Calculations on a neutral native Ag interstitial (Agᵢ) in CsRbAgSb (P2₁/m, #11) (supercell of 32 atoms) with r2SCAN (remark: doubtful: the cell, or its vacuum, may be too small for this result) yield a calculated widest band gap in the vicinity of the Fermi level of 1.082 eV. With DD-RSH-CAM, we obtain for a neutral O monovacancy (V_O) (site 5 of 8) in Cd₃Ga₂GeO₈ (Cm, #8) (supercell of 28 atoms) a calculated widest band gap in the vicinity of the Fermi level of 2.583 eV and a calculated occupied-unoccupied gap of 2.583 eV. With HSE06, we obtain for SnGe₅ (P2₁, #4) a calculated widest band gap in the vicinity of the Fermi level of 0.667 eV and a calculated occupied-unoccupied gap of 0.667 eV. With HSE06, we obtain for InAl5As5Sb (Cm) a calculated widest band gap in the vicinity of the Fermi level of 1.577 eV and a calculated occupied-unoccupied gap of 1.577 eV. Calculations on substitutional Cd on the Zn site (Cd_Zn) (next to 4 Te) in Zn₃STe₂ (C222, #21) (on 1 of 12 sublattice sites) with DSH yield a calculated widest band gap in the vicinity of the Fermi level of 1.113 eV and a calculated occupied-unoccupied gap of 1.113 eV. Calculations on rhombohedral aluminum carbide with HSE06 yield a calculated widest band gap in the vicinity of the Fermi level of 2.171 eV and a calculated occupied-unoccupied gap of 2.171 eV. When Al4C3 (R-3m) is measured, the band gap is 3.0 eV (approximate value). With r2SCAN, we obtain for substitutional P on the Se site (P_Se) in Ga₂SeTe₂ (Cc, #9) (on 1 of 6 sublattice sites) a calculated widest band gap in the vicinity of the Fermi level of 0.637 eV and a calculated occupied-unoccupied gap of 0.637 eV. Experiment gives undoped Ga2SeTe2 (defect zincblende with ordered vacancy planes, F-43m) a band gap of 1.22 eV (optical transmission and reflectance). With HSE06, we obtain for a neutral Sn monovacancy (V_Sn) in K₂SnHfSe₄ (P2/m, #10) (supercell of 32 atoms) a calculated widest band gap in the vicinity of the Fermi level of 0.724 eV and a calculated occupied-unoccupied gap of 0.724 eV. Calculations on substitutional Ge on the As site (Ge_As) in SrZrAs₂O₈ (C2/m, #12) (on 1 of 6 sublattice sites) with HSE06 yield a calculated widest band gap in the vicinity of the Fermi level of 3.200 eV, a calculated occupied-unoccupied gap of 2.510 eV, a M_tot per cell of 1 μ_B and a largest atomic spin magnetic moment of 0.789 μ_B. With HSE06+SOC, we obtain for substitutional Ag on the Si site (Ag_Si) in beta-silicon nitride (P6₃/m, #176) (on 1 of 18 sublattice sites) a calculated widest band gap in the vicinity of the Fermi level of 3.977 eV, a calculated occupied-unoccupied gap of 0.941 eV, a M_tot per cell of 2.989 μ_B, a largest atomic spin magnetic moment of 0.683 μ_B and a maximum absolute local orbital moment of 0.072 μ_B. In experiments on undoped Si3N4 (amorphous), the band gap is 5.0 eV (stoichiometric). With HSE06, we obtain for substitutional Ga on the Hg site (Ga_Hg) in RbHg₂F₅ (Immm, #71) (on 1 of 10 sublattice sites) a calculated widest band gap in the vicinity of the Fermi level of 3.065 eV and a calculated occupied-unoccupied gap of 0.000 eV. Calculations on a neutral P monovacancy (V_P) (site 3 of 3) in In₅AlP₃As₃ (P1, #1) (supercell of 24 atoms) with HSE06 yield a calculated widest band gap in the vicinity of the Fermi level of 0.286 eV and a calculated occupied-unoccupied gap of 0.000 eV. Calculations on substitutional Ag on the Li site (Ag_Li) (3-fold site) in Li₂O (lithium oxide) (Pnma, #62) (on 1 of 32 sublattice sites) with HSE06 yield a calculated widest band gap in the vicinity of the Fermi level of 5.376 eV and a calculated occupied-unoccupied gap of 5.376 eV. Experimentally, undoped Li2O (Fm-3m) has an optical gap of 6.6 eV (optical absorption). With r2SCANh, we obtain for a neutral Ba antisite on the Hg site (Ba_Hg) in BaSrHgSn (F4̄3m, #216) (supercell of 32 atoms) (remark: doubtful: the run may have ended in a false, metastable or unconverged electronic or spin state) a calculated widest band gap in the vicinity of the Fermi level of 0.488 eV, a calculated occupied-unoccupied gap of 0.488 eV, a M_tot per cell of 2 μ_B and a largest atomic spin magnetic moment of 0.093 μ_B. With GW (G0W0@r2SCAN), we obtain for substitutional Br on the O site (Br_O) (site 1 of 3) in SO₃ (sulphur trioxide) (P2₁/c, #14) (on 1 of 24 sublattice sites) (remark: doubtful) a calculated widest band gap in the vicinity of the Fermi level of 3.978 eV. Calculations on chalcopyrite copper gallium sulfide with HSE06 yield a calculated widest band gap in the vicinity of the Fermi level of 2.149 eV and a calculated occupied-unoccupied gap of 2.149 eV. In experiments on CuGaS2 (I-42d), the band gap is 2.44 eV (chalcopyrite). With HSE12, we obtain for a sheet of Bi2Sb2S3Te3 a calculated widest band gap in the vicinity of the Fermi level of 0.681 eV and a calculated occupied-unoccupied gap of 0.681 eV. With PBEsol, we obtain for SrCu₂O₂ (I4₁/amd, #141) a calculated widest band gap in the vicinity of the Fermi level of 1.728 eV and a calculated occupied-unoccupied gap of 1.728 eV. Measurements on it find an optical gap of 3.34 eV (at an unstated temperature, by spectroscopic ellipsometry, on a polycrystal). Calculations on a neutral interstitial Cu atom (Cuᵢ) in ordered Ga₀.₅Al₀.₅As₀.₅Sb₀.₅ (P4̄m2, #115) (supercell of 32 atoms) with HSE06 yield a calculated widest band gap in the vicinity of the Fermi level of 0.607 eV and a calculated occupied-unoccupied gap of 0.000 eV. With LDA, we obtain for Ru substituting for Pb (site 2 of 2) in Pb3O4 (Pbam) (1 in 12) a calculated widest band gap in the vicinity of the Fermi level of 0.399 eV and a calculated occupied-unoccupied gap of 0.399 eV. As measured, Pb3O4 (P42/mbc) has a band gap of 2.1 eV (n-type). With DD-r2SCANH, we obtain for a neutral Cl monovacancy (V_Cl) (site 2 of 7) in TlBi₂Cl₇ (P1̄, #2) (supercell of 40 atoms) (remark: doubtful) a calculated widest band gap in the vicinity of the Fermi level of 2.689 eV. With optB88-vdW, we obtain for Zn substituting for Pb in rock-salt PbSe (Fm-3m) (1 in 16) a calculated widest band gap in the vicinity of the Fermi level of 0.510 eV and a calculated occupied-unoccupied gap of 0.510 eV. Experimentally, undoped PbSe (Fm-3m) has a band gap of 0.28 eV (300 K, direct). With RS-DDH, we obtain for substitutional Hf on the vanadium site (Hf_V) in Ca₃V₂O₈ (calcium orthovanadate) (C2/m, #12) (on 1 of 8 sublattice sites) (remark: doubtful) a calculated widest band gap in the vicinity of the Fermi level of 3.152 eV. In the lab, undoped Ca3V2O8 (R3c) shows an optical gap of 3.5 eV (fundamental absorption boundary, optical absorption). Calculations on substitutional As on the O site (As_O) (next to 4 Sc) in ScO₂ (scandium dioxide) (C2/m, #12) (on 1 of 16 sublattice sites) with TASK (remark: doubtful) yield a calculated widest band gap in the vicinity of the Fermi level of 1.532 eV. Calculations on Ru substituting for Ga in α-AgGaO2 (R-3m) (1 in 7) with HSE06 (remark: doubtful) yield a calculated widest band gap in the vicinity of the Fermi level of 1.469 eV. As measured, undoped AgGaO2 (α, delafossite, R-3m) has a band gap of 2.38 eV. Calculations on FrCuCl₃ (C2/c, #15) with HSEsol yield a calculated widest band gap in the vicinity of the Fermi level of 2.655 eV, a calculated occupied-unoccupied gap of 2.616 eV and a largest atomic spin magnetic moment of 0.630 μ_B. With HSE06, we obtain for substitutional Ru on the Ag site (Ru_Ag) in 2H delafossite silver aluminate (on 1 of 8 sublattice sites) a calculated widest band gap in the vicinity of the Fermi level of 0.325 eV, a calculated occupied-unoccupied gap of 0.069 eV, a M_tot per cell of 3 μ_B and a largest atomic spin magnetic moment of 1.835 μ_B. When undoped AgAlO2 (orthorhombic β, Pna21) is measured, the band gap is 2.95 eV. With r2SCAN0, we obtain for a neutral F monovacancy (V_F) (2-fold site) in CsSrF₃ (cesium strontium fluoride) (P4/mbm, #127) (supercell of 30 atoms) a calculated widest band gap in the vicinity of the Fermi level of 6.544 eV, a calculated occupied-unoccupied gap of 2.229 eV, a M_tot per cell of 1 μ_B and a largest atomic spin magnetic moment of 0.028 μ_B. Calculations on substitutional S on the N site (S_N) (5-fold site) in Ca₇Mg₂N₆ (C2/m, #12) (on 1 of 12 sublattice sites) with HISS yield a calculated widest band gap in the vicinity of the Fermi level of 1.459 eV, a calculated occupied-unoccupied gap of 0.940 eV, a M_tot per cell of 1 μ_B and a largest atomic spin magnetic moment of 0.045 μ_B. With HSE06, we obtain for Cd₂SnO₄ (cadmium stannate) (Pbam, #55) a calculated widest band gap in the vicinity of the Fermi level of 2.049 eV and a calculated occupied-unoccupied gap of 2.049 eV. Calculations on substitutional Sn on the Ge site (Sn_Ge) in Sr₂GeO₄ (strontium orthogermanate) (P2₁/c, #14) (on 1 of 4 sublattice sites) with HSE06 yield a calculated widest band gap in the vicinity of the Fermi level of 4.876 eV and a calculated occupied-unoccupied gap of 4.876 eV. Calculations on Se substituting for S in Ag2In2STe3 (C2) (1 in 4) with CAM-B3LYP yield a calculated widest band gap in the vicinity of the Fermi level of 3.434 eV and a calculated occupied-unoccupied gap of 3.434 eV.